Compound  Space group  measured  Method  Remark  Theoretical smallest direct gap [eV]
NdScO3  Pnma  NdScO3 (Pnma): band gap = 5.52 eV (film, ellipsometry)  HSE06  4f levels left out  6.15
CuZn₂GaTe₄  I4̄, no. 82  -  HSE06  -  1.54
Cd₆FeO₈  I4/mmm, no. 139  -  r2SCAN+U  -  0.55
Co₂IO₆  R3, no. 146  -  HSE06  -  3.02
Na3CuSeCl2  P63/mmc  -  HSE06  -  1.76
WBr₂Cl₂  P2/c, no. 13  -  r²SCAN  -  0.50
ZrVCoAl  F4̄3m, no. 216  -  GGA-PBE  -  0.30
Rb2TlGaF6  Fm-3m  -  HSE06  -  6.15